Task: estimate the DFT-LDA result for a 2D form of monoclinic Ge2Sb4SeTe7 in Cm, No. 8 (1 layer) (remark: doubtful).
Answer: electron affinity (EA) 4.23 eV

Task: estimate the DFT-LDA result for orthorhombic SnZr2GeO8 in Immm, No. 71.
Answer: mean electronic dielectric constant ε∞ 4.769 and directionally averaged long-wavelength refractive index 2.184

Task: estimate the PBE+D3(BJ) result for monoclinic Mo2WS6 in Cm, No. 8.
Answer: computed direct band gap 1.252 eV

Task: estimate the DFT (PBE) result for the neutral N interstitial in face-centered cubic ruthenium (27-atom cell).
Answer: greatest distance moved by any host atom 0.103 Å

Q: What does revPBE+D3(BJ) give for the (110) surface of AgSe in F-43m (10.5 Å film)?
A: The computed energy gap is 0.00 eV.

Task: estimate the DFT (PBE) result for the (110) tetragonal Al2CuCo surface in P4/mmm, No. 123 (8.2 Å film).
Answer: average DOS within approximately ±0.2 eV of the Fermi level 0.488 states/eV per atom, spin polarization near EF -11.75 % and largest single-site spin moment (m_max) 0.558 μ_B

Q: What does DFT-LDA give for trigonal ScYN2 in P3m1, No. 156?
A: The E_f is -2.16 eV per atom.

Q: What does r2SCAN meta-GGA give for the (001) monoclinic cobalt diantimonide surface in P21/c, No. 14 (5.8 Å film)?
A: The computed energy gap is 0.00 eV.
In experiments on bulk CoSb2 (P21/c), the band gap is 0.17 eV (thermal gap).

Q: What does vdW-DF give for a substitutional Te impurity at the Br site in matlockite-type PbFBr (1 in 8)?
A: The total magnetization of the cell is 1 μ_B and the largest single-site spin moment (m_max) is 0.614 μ_B.

Q: What does DFT (PBEsol) give for a substitutional Sn impurity at the Ga site in rhombohedral IGZO in R3m, No. 160 (1 in 4)?
A: The unit-cell edge length a is 3.364 Å, the unit-cell edge length c is 26.01 Å, the average distance from the impurity site to the 5 nearest atoms is 2.039 Å and the atomic volume change ΔΩ/Ω0 is 3.682 %.

Task: estimate the r2SCAN meta-GGA result for a neutral Hf monovacancy (next to 3 S and 3 Se) in monoclinic HfSSe in Cm, No. 8 (27-atom cell, from the pure elements) (remark: doubtful: it includes the strain energy of another functional's geometry).
Answer: ΔEf 6.97 eV

Q: What does PBEsol+D3(BJ) give for Zn3S2Se in Imm2?
A: The atomic volume is 20.2 Å3/atom.

Q: What does DFT (PBE) give for neutral antisite Se on the S sublattice (next to 2 Bi and 4 Sc) in a sheet of BiScSSeTe (20-atom cell) (remark: doubtful)?
A: The ionization potential is 5.47 eV.

Q: What does PET-OMat-S (machine-learned potential) give for neutral antisite In on the Al sublattice in rhombohedral AlInZnO4 in R3m, No. 160 (49-atom cell, from the pure elements)?
A: The ΔEf is 3.78 eV.

Q: What does DFT (PBE) give for the (11-20) rhombohedral Zn4MgTe5 surface in R3m, No. 160 (4.4 Å film)?
A: The computed energy gap is 2.42 eV.

Q: What does CHGNet 0.3.0 (machine-learned potential) give for cubic gold in Fm-3m, No. 225?
A: The GH is 7.73 GPa, the VRH Young's modulus is 22.63 GPa, the elastic constant C11 is 115.3 GPa, the elastic constant C12 is 103.4 GPa, the elastic constant C44 is 9.19 GPa and the Hill-averaged Poisson ratio is 0.465.
As measured, it has a shear modulus of 27 GPa (polycrystal, pure, annealed), a Young's modulus of 78 GPa (isotropic), a C11 of 186 GPa (fcc), a C12 of 163.8 GPa (fcc, single crystal, 298 K, adiabatic), a C44 of 42 GPa (fcc, 298 K) and a Poisson's ratio of 0.44 (293 K).

Task: estimate the rev-vdW-DF2 result for a (110) film of Rh (about 8 Å thick, with Fe for the outermost Rh).
Answer: magnetic moment 1.19 μB per atom

Q: What does MACE-MPA-0+D3(BJ) (machine-learned potential) give for monoclinic bismuth niobate in P2/c, No. 13?
A: The E_f is -2.28 eV per atom.

Q: What does DFT (PBE) give for trigonal potassium oxide in P-3, No. 147?
A: The elastic constant C33 is 24.79 GPa and the elastic constant C44 is 9.30 GPa.

Q: What does DFT-LDA give for the (001) rock-salt lead selenide surface (15.3 Å film)?
A: The electron affinity (EA) is 4.13 eV.
In the lab, PbSe (Fm-3m) shows an electron affinity of 4.2 eV.

Q: What does r2SCAN meta-GGA give for the (100) orthorhombic NbTiSi4 surface in Pmma, No. 51 (3.6 Å film)?
A: The work function Φ is 4.42 eV.

Task: estimate the DFT (PBEsol) result for a neutral Mg monovacancy (site 2 of 3) in monoclinic ZnMgO2 in Cm, No. 8 (36-atom cell).
Answer: total magnetization of the cell 2 μ_B and largest single-site spin moment (m_max) 0.283 μ_B

Q: What does rev-vdW-DF2 give for a substitutional P impurity at the Se site (site 1 of 4) in orthorhombic MoW2NbSe8 in Pmm2, No. 25 (1 in 16) (remark: doubtful)?
A: The average DOS within approximately ±0.4 eV of the Fermi level is 0.372 states/eV per atom.

Task: estimate the DFT (PBEsol) result for the (110) body-centered cubic radium surface (14.3 Å film).
Answer: average DOS within approximately ±0.2 eV of the Fermi level 1.061 states/eV per atom

Task: estimate the r2SCAN+D3(BJ) result for a substitutional Sb impurity at the Se site in trigonal Mo2S3Se in P-3m1, No. 164 (1 in 6) (remark: doubtful: the moment doesn't fit the electron count, so bands are partly filled on this k-mesh).
Answer: total magnetization of the cell 0.873 μ_B and largest single-site spin moment (m_max) 0.125 μ_B

Q: What does MACE-MPA-0 (machine-learned potential) give for orthorhombic Bi2Na2S3O in Imm2, No. 44 (remark: doubtful: the cell and its end members may not have kept one structure)?
A: The enthalpy of mixing ΔH_mix from the I41/amd end members NaBiS2 and NaBiO2 is 85.15 meV atom⁻¹.

Q: What does PET-OMat-S (machine-learned potential) give for the (11-20) rhombohedral FeNi surface in R-3m, No. 166 (4.9 Å film)?
A: The E_surf is 2.33 J/m^2.

Task: estimate the DFT (PBEsol) result for Ti2ZnSn in Pmmm.
Answer: atomic volume 16.7 Å3/atom

Task: estimate the SevenNet-l3i5 (machine-learned potential) result for zircon-type BNbO4.
Answer: atomic volume 9.2 Å3/atom
In the lab, it shows a volume of 8.81 Å³/atom (diffraction).

Task: estimate the DFT (PBEsol) result for Cd3InGaSnO8 in Cm (remark: doubtful).
Answer: directionally averaged hole effective mass (harmonic mean) 1.434 mₑ

Task: estimate the revPBE result for the neutral O interstitial in rhombohedral Al3GaN4 in R-3m, No. 166 (32-atom cell, from the pure elements) (remark: doubtful: it includes the strain energy of another functional's geometry).
Answer: ΔEf 2.67 eV

Task: estimate the DFT (PBE) result for the (100) surface of PtNiGe in I-4m2 (3.9 Å film).
Answer: average nearest-neighbor distance 2.382 Å, film thickness measured between the outermost atomic centers 2.103 Å and minimum atomic pair distance r_min 2.352 Å